Simulation summary

According to PBE+D3(BJ), SbVS4 in P3m1 has a lattice constant a of 3.468 Å, a c-axis lattice parameter of 11.45 Å, a theoretical density of 4.190 g cm⁻³ and a mean nearest-neighbour (NN) spacing of 2.495 Å.

At the PBEsol level, inverse Heusler Mn2CoAl in F-43m (remark: doubtful) shows a lattice constant a of 5.645 Å, a theoretical density of 7.228 g cm⁻³, a mean nearest-neighbour (NN) spacing of 2.445 Å, a shortest Mn–neighbor distance in the first coordination shell of 2.445 Å and a longest Mn bond length in the first coordination shell of 2.445 Å. Measurements on it find a = 5.798 Å (polycrystal, powder X-ray diffraction).

At the PBE+U level, CdV2N2O10 in #43 shows a lattice constant a of 11.48 Å, a b lattice parameter of 15.03 Å and a c-axis lattice parameter of 7.083 Å.

At the PBEsol level, HfZr2TiO8 in #111 (at p = 5 GPa) shows a lattice constant a of 5.003 Å, a c-axis lattice parameter of 5.014 Å, a theoretical density of 7.102 g cm⁻³, a mean nearest-neighbour (NN) spacing of 1.984 Å, a shortest Zr–neighbor distance in the first coordination shell of 2.071 Å and a longest Zr bond length in the first coordination shell of 2.302 Å.

At the PBE level, BaAl2HfO6 in #155 (at p = 12 GPa) shows a lattice constant a of 5.292 Å, a c-axis lattice parameter of 12.93 Å, a theoretical density of 7.398 g cm⁻³, a mean nearest-neighbour (NN) spacing of 1.975 Å, a shortest Ba–neighbor distance in the first coordination shell of 2.475 Å and a longest Ba bond length in the first coordination shell of 2.817 Å.

According to r2SCAN, NaLaScNbO6 in #12 has a lattice constant a of 7.931 Å, a b lattice parameter of 8.024 Å, a c-axis lattice parameter of 8.026 Å, a theoretical density of 5.146 g cm⁻³, a mean nearest-neighbour (NN) spacing of 2.088 Å and a ∠(a, c) of the conventional cell of 90.11 degrees.

At the rev-vdW-DF2 level, α-germanium monosulfide shows a lattice constant a of 10.60 Å, a b lattice parameter of 3.685 Å, a c-axis lattice parameter of 4.280 Å, a theoretical density of 4.160 g cm⁻³, a mean nearest-neighbour (NN) spacing of 2.458 Å and a minimum distance from Ge to any other atom of 2.458 Å. When it is measured, a = 10.494, b = 3.642, c = 4.305 Å (orthorhombic layered, single crystal, 300 K, single-crystal XRD, on the paper's own axes) and the density is 4.24 g/cm³ (orthorhombic, single crystal, calculated from X-ray cell).

At the r2SCAN level, CsCl-type cesium iodide in #221 (at p = 8 GPa) shows a lattice constant a of 4.172 Å, a theoretical density of 5.941 g cm⁻³, a mean nearest-neighbour (NN) spacing of 3.613 Å, a shortest Cs–neighbor distance in the first coordination shell of 3.613 Å, a longest Cs bond length in the first coordination shell of 3.613 Å and a volume change of -26.06 %. In the lab, CsI (CsCl type, Pm-3m) at ambient pressure shows a = 4.567 Å (powder, 300 K, X-ray diffraction). In the lab, CsI (Pm-3m) at ambient pressure shows a density of 4.51 g/cm³ (298 K, unactivated).

According to PBEsol, Hf2Zr2CN2 in #160 has a lattice constant a of 3.216 Å, a c-axis lattice parameter of 31.74 Å, a theoretical density of 10.16 g cm⁻³, a mean nearest-neighbour (NN) spacing of 2.252 Å, a shortest N–neighbor distance in the first coordination shell of 2.233 Å and a longest N bond length in the first coordination shell of 2.315 Å.

At the PBE level, beta-MoGe2 in I4/mmm (+0.5% biaxial strain in the (001) plane) shows a lattice constant a of 3.351 Å, a c-axis lattice parameter of 8.266 Å, a theoretical density of 8.633 g cm⁻³, a mean nearest-neighbour (NN) spacing of 2.691 Å, a shortest Mo–neighbor distance in the first coordination shell of 2.721 Å and a longest Mo bond length in the first coordination shell of 2.795 Å. Experiment gives unstrained MoGe2 (β, I4/mmm) a = 3.313, c = 8.195 Å (X-ray diffraction). Experiment gives unstrained MoGe2 (β, MoSi2 type, I4/mmm) a density of 8.91 g/cm³ (calculated from X-ray cell).

At the PBE level, ScGa2AlS6 in Cm (at 3 GPa) shows a lattice constant a of 12.34 Å, a b lattice parameter of 3.618 Å, a c-axis lattice parameter of 9.743 Å, a theoretical density of 3.321 g cm⁻³, a mean nearest-neighbour (NN) spacing of 2.287 Å and an average S-site bond length (first coordination sphere) of 2.433 Å.

According to rev-vdW-DF2, InBNP in #156 has a lattice constant a of 2.925 Å, a c-axis lattice parameter of 14.89 Å, a theoretical density of 5.134 g cm⁻³ and a mean nearest-neighbour (NN) spacing of 2.085 Å.